formula, space group, system, functional, remark, result, measured
Na4TeO5, P-1, "-3.6% biaxial strain in the (100) plane, other dimensions held", PBE0@PBE, -, calculated min. direct gap 4.788 eV, -
E-phase TiNiSi, -, "+3% biaxial strain in the (100) plane, other dimensions held", PET-MAD-S 1.6 (machine-learned potential), -, elastic strain energy 26.02 meV per atom; ⟨σ_∥⟩ (tension positive) 10.12 GPa, -
CsCrP2Se7, #5, -, DFT (PBE), -, CBM effective mass 0.36 m_0, -
CdMnCl4, -, "two-dimensional (2D) nanosheet, +2.4% biaxial strain in its plane", DFT (PBEsol), -, ionization energy 6.29 eV, -
SrBa2F6, #164, -, DFT (PBE), -, elastic modulus C33 91.29 GPa; elastic modulus C44 27.91 GPa; Hill-averaged Poisson ratio 0.295; isotropic aggregate V_P 4.487 km s⁻¹; transverse sound velocity v_t of the polycrystalline aggregate 2.421 km s⁻¹; Debye characteristic temperature from elastic data 298.1 K, -
WMoN2Br2, #187, -, DFT (LDA), -, electronic DOS in a window of about ±0.2 eV centered on the Fermi energy 0.681 states/eV per atom, -
MoSSe, #187, -, PBE+D3(BJ), without LO-TO splitting, highest phonon wavenumber at q = 0 (without LO–TO splitting) 455 1/cm, "MoSSe (P3m1): highest zone-centre phonon 442 cm⁻¹ (film, 1 layer, 10 K, Raman)"
ordered Ge0.5Si0.5O2, #186, -, MACE-MPA-0+D3(BJ) (machine-learned potential), -, E_f -2.31 eV/atom, -
Ni3In2Sb2, #12, +3% biaxial strain in the (001) plane, DFT (PBEsol), -, electronic DOS in a window of about ±0.2 eV centered on the Fermi energy 0.375 states/eV per atom; elastic strain energy 13.78 meV per atom; ⟨σ_∥⟩ (tension positive) 4.260 GPa, -
In3NPAs, #156, -, PET-MAD-S 1.6 (machine-learned potential), -, E_f -0.11 eV/atom, -
Sb2S3, R-3m, -, r2SCAN+D3(BJ), -, calculated min. direct gap 0.526 eV, "Sb2S3 (Pnma): smallest direct gap 1.72 eV (single crystal, direct, optical absorption)"
HfZr2TiO8, #8, -, PET-OMat-S+D3(BJ) (machine-learned potential), -, average volume per atom 13.6 Å^3/atom, -
SrCa2Zr2Nb2O12, #166, -, DFT (PBEsol), -, average volume per atom 13.7 Å^3/atom, -
SnPtS4, C2/m, "+2% biaxial strain in the (100) plane, other dimensions held", DFT (LDA), -, elastic strain energy 10.46 meV per atom; ⟨σ_∥⟩ (tension positive) 4.077 GPa, -
Y2AgGa, #123, at 6 GPa, DFT (PBEsol), -, average volume per atom 20.9 Å^3/atom, -
HfW2MoN2, #99, -, DFT (PBE), -, electronic DOS in a window of about ±0.2 eV centered on the Fermi energy 0.317 states/eV per atom, -
CoPd, #166, -, PET-OMat-S (machine-learned potential), -, E_f 0.10 eV/atom, -
HfNbN2, #164, on the lattice of HfZrN2, DFT (PBE), doubtful, electronic DOS in a window of about ±0.2 eV centered on the Fermi energy 0.218 states/eV per atom, -
LaIrGe3, #107, -, DFT (PBEsol), -, cell parameter a 4.412 Å; unit-cell parameter c 10.05 Å; crystal density 9.319 g/cc; ⟨d_NN⟩ 2.579 Å, "a = 4.434 Å (single crystal, 300 K, single-crystal X-ray diffraction)"
ordered AlAs0.8Sb0.2, #160, -, GFN1-xTB (tight binding), without LO-TO splitting, highest phonon wavenumber at q = 0 (without LO–TO splitting) 408 1/cm, -
BaSrZr2O6, #65, -, vdW-DF-cx, doubtful: it includes the strain energy of another functional's geometry, relative energy E_rel (reference: I-42m structure) 9.14 meV per atom, -
D03 TaW3, -, -, MACE-MPA-0 (machine-learned potential), -, E_f -0.08 eV/atom, -
DyBi2O4Br, #123, on the lattice of DyBi2O4Cl, DFT (PBEsol), -, magnetic moment 0.63 μB per atom, -
WHfS4, #187, -, r2SCAN+D3(BJ), -, average volume per atom 19.9 Å^3/atom, -
Zr2WTiSi4, #6, -, vdW-DF-C09, -, electronic DOS in a window of about ±0.2 eV centered on the Fermi energy 0.536 states/eV per atom, -
germanium carbide (GeC), #194, -, GFN1-xTB (tight binding), doubtful: it relaxed to a cell whose proportions differ from the given one's by over 8%, average volume per atom 19.2 Å^3/atom, -
ScAlN2, P4/mmm, -2% biaxial strain in the (001) plane, DFT (PBE), -, calculated bandgap energy 0.64 eV, -
titanium orthosilicate (TiSiO4), #65, -, DFT (PBE), -, lowest zone-centre optic mode frequency (negative when imaginary) 25.51 1/cm, -
thortveitite-type indium germanate, -, -0.5% uniaxial strain along [001], PBE+D3(BJ), -, calculated bandgap energy 1.70 eV, unstrained In2Ge2O7 (C2/m): band gap 4.43 eV
Li2PdSb, F-43m, -, DFT (PBEsol), -, average volume per atom 15.6 Å^3/atom, -
In2Ga3Al3N8, #6, -0.5% biaxial strain in the (001) plane, DFT (PBEsol), -, cell parameter a 5.572 Å; unit-cell edge length b 3.218 Å; unit-cell parameter c 10.63 Å; crystal density 5.505 g/cc; ⟨d_NN⟩ 1.932 Å; shortest N nearest-neighbour distance 1.865 Å, -
Bi2Te2Se, -, "two-dimensional (2D) nanosheet, +2% biaxial strain in its plane", PET-OMat-S (machine-learned potential), -, elastic strain energy 4.863 meV per atom; mean in-plane stress (σ_xx + σ_yy)/2 (negative in compression) 1.135 N/m, -